{"compound": "Bi3Se4", "space_group": "R-3m", "method": "r2SCAN+D4", "V/N [Å³ per atom]": 29.4, "experimental value": "volume 29.67 Å³/atom (diffraction)"}
{"compound": "NiMo3Sc2", "space_group": "R-3m", "method": "r²SCAN", "V/N [Å³ per atom]": 17.0}
{"compound": "Y2O2S", "space_group": "P63/mmc", "method": "HSE06", "V/N [Å³ per atom]": 16.4}
{"compound": "Ba2AuSb", "space_group": "Fm-3m", "method": "r2SCAN+rVV10", "V/N [Å³ per atom]": 34.6}
{"compound": "GeTe2", "space_group": "Pna21", "system": "no spin", "method": "r2SCAN+rVV10", "V/N [Å³ per atom]": 33.4}
{"compound": "RuFe3B16", "space_group": "P2/m", "method": "r²SCAN", "V/N [Å³ per atom]": 7.4}
{"compound": "Zn2IrOs3Ta2", "space_group": "P4/mmm", "method": "r²SCAN", "V/N [Å³ per atom]": 14.9}
{"compound": "FeGaF5", "space_group": "C2/m", "method": "r2SCAN+U", "V/N [Å³ per atom]": 12.5}